NbHfCN in No. 156, neutral N vacancy (V$_{N}$), 36-atom host supercell, chemical potentials taken from the elemental phases
functional: DFT (PBE)
formation energy E$_f$: 2.29 eV

ordered GaP$_{0.25}$As$_{0.5}$Sb$_{0.25}$ in No. 156, Se incorporated on the P sublattice (Se$_{P}$), site fraction 1/4
functional: SevenNet-0+D3(BJ) (machine-learned potential)
energy of substitution: -0.42 eV

ordered PdTe$_{0.25}$Se$_{0.75}$S in No. 1
functional: DFT (PBEsol)
ρ: 6.303 g/cm3
average nearest-neighbor distance: 2.305 Å
unit cell dimension a: 5.688 Å
b-axis lattice constant: 5.782 Å
c: 7.358 Å
average distance from Se to its 3 nearest neighbors: 2.390 Å

(100)-oriented FeTeSe surface in No. 31, 5.6 Å thick
functional: DFT (PBEsol)
remark: doubtful
electron work function: 4.77 eV

ordered PdSe$_{1.5}$S$_{0.5}$ in No. 4, Te incorporated on the S sublattice (Te$_{S}$), site fraction 1/4
functional: PET-OMat-S (machine-learned potential)
remark: doubtful: it includes the strain energy of another functional's geometry
energy of substitution: 0.02 eV

CaMg3F8 in Immm
functional: PET-MAD-S 1.6+D3(BJ) (machine-learned potential)
average volume per atom: 11.9 Å³/atom

ordered Mg$_{0.5}$Zn$_{0.5}$SnO$_3$ in No. 146, neutral antisite Zn on the Sn sublattice (Zn$_{Sn}$) (site 2 of 2), 40-atom host supercell, chemical potentials taken from the elemental phases
functional: PBE+D3(BJ)
remark: doubtful: it includes the strain energy of another functional's geometry
formation energy E$_f$: 3.49 eV

(110)-oriented L10 CuNi surface, 10.5 Å thick
functional: MEAM (force field)
E$_{surf}$: 1.57 J m⁻²

TaNbCN in R3m, neutral B interstitial, 28-atom cell
functional: DFT (LDA)
electronic DOS in a window of about ±0.4 eV centered on the Fermi energy: 0.312 states/eV per atom

(11$\bar{2}$0)-oriented ordered InP$_{0.5}$As$_{0.5}$ surface in No. 160, 4.2 Å thick
functional: DFT (PBEsol)
calculated lowest direct bandgap: 1.692 eV

L12 Cu$_3$Au in No. 221
functional: DFT (PBEsol)
remark: doubtful
avg. Fermi velocity v$_F$: 8.245 10⁵ m/s

ordered GaTe$_{0.5}$S$_{0.5}$ in No. 160, nanosheet, 4-layer
functional: LDA+SOC
remark: doubtful
electron work function: 5.57 eV

AlB$_5$N$_3$P$_3$ in No. 8, neutral N vacancy (V$_{N}$) (site 2 of 3), simulation box of 36 atoms
functional: PBE+D3(BJ)
remark: doubtful: the moment doesn't fit the electron count, so bands are partly filled on this k-mesh
calculated occupied-unoccupied gap: 0.000 eV

(11$\bar{2}$0)-oriented ordered In$_{0.6}$Ga$_{0.2}$Al$_{0.2}$As surface in No. 160, 8.4 Å thick
functional: DFT (PBE)
IP: 4.93 eV

Li4OI2, neutral Li vacancy (9-fold site) in a sheet, 28-atom cell
functional: DFT (PBEsol)
remark: doubtful
electron work function: 6.13 eV

AgCa$_2$Si, (010)-oriented film, thickness: approx. 8 Å, indexing: ordered cell, substitution: Hg for outermost Ag
functional: DFT (PBE)
electronic DOS in a window of about ±0.2 eV centered on the Fermi energy: 0.627 states/eV per atom

ZrSc5VTe2 in Amm2
functional: DFT (PBE)
calculated band gap: 0.00 eV

(010)-oriented Zr$_6$CN$_5$ surface in No. 65, 20.6 Å thick
functional: MACE-MPA-0 (machine-learned potential)
E$_{surf}$: 1.45 J m⁻²

3R-MoS$_2$ in No. 160, nanosheet, 2-layer
functional: non-SCC DFTB+LJ (tight binding)
conduction-band effective mass: 0.57 m₀

NiAs-type TiS
functional: DFT (LDA)
average volume per atom: 13.9 Å³/atom
experimental value: volume 15.18 Å³/atom (diffraction)

(001)-oriented NaCl-type BiSc surface, 8.9 Å thick
functional: BLYP
E$_{surf}$: 0.34 J m⁻²

ZnLaSbO in No. 129, neutral Zn vacancy (V$_{Zn}$), 32-atom host supercell, chemical potentials taken from the elemental phases
functional: DFT (PBE)
remark: doubtful
formation energy E$_f$: 0.33 eV

PbKP in No. 74
functional: WC
remark: doubtful: it includes the strain energy of another functional's geometry
mixing enthalpy with respect to Fd$\bar{3}$m KPb$_2$ and Fd$\bar{3}$m KP$_2$: -24.88 meV atom⁻¹

Ti3GaAl2 in P2/m, (001) surface, 13.9 Å film
functional: DFT (PBE)
E$_{surf}$: 1.72 J m⁻²

ordered Hf$_{0.5}$Ti$_{0.5}$GeO$_4$ in No. 119
functional: WC
heat of formation: -2.56 eV/atom

ordered Sn$_{0.5}$Ge$_{0.5}$ in No. 194
functional: PET-OMat-S (machine-learned potential)
heat of formation: 0.19 eV/atom

Ir2NbVO8 in Pmmm, F substituting for O (next to 1 Ir and 2 Nb), 1 in 16
functional: AM05
electronic DOS in a window of about ±0.4 eV centered on the Fermi energy: 0.435 states/eV per atom
spin polarization around the Fermi energy: 26.08 %
net spin magnetic moment per cell: 1.196 μ_B
largest single-site spin moment (m$_{max}$): 0.789 μ_B

TiSnSrBaO$_6$ in No. 25
functional: LAK
remark: doubtful: it includes the strain energy of another functional's geometry
heat of formation: -2.99 eV/atom

ordered AgBr$_{0.75}$Cl$_{0.25}$ in No. 221, Zn incorporated on the Ag sublattice (Zn$_{Ag}$) (next to 4 Br and 2 Cl), site fraction 1/16
functional: DFT (PBE)
unit cell dimension a: 5.812 Å
mean dopant–neighbour distance over the 6 closest atoms: 2.648 Å
atomic volume change ΔΩ/Ω$_0$: 1.371 %

TaWMo₂P₄ in Cm, #8
functional: DFT (LDA)
electronic DOS in a window of about ±0.4 eV centered on the Fermi energy: 0.459 states/eV per atom

scheelite-type ReAgO$_4$
functional: SevenNet-0 (machine-learned potential)
heat of formation: -1.28 eV/atom
experimental value: formation enthalpy -176 kcal/mol (298 K)

ordered Cd$_{0.6}$Hg$_{0.4}$S$_{0.6}$Se$_{0.4}$ in No. 160, P incorporated on the S sublattice (P$_{S}$) (next to 4 Cd), site fraction 1/12
functional: DFT (LDA)
remark: doubtful: it includes the strain energy of another functional's geometry
energy of substitution: 2.22 eV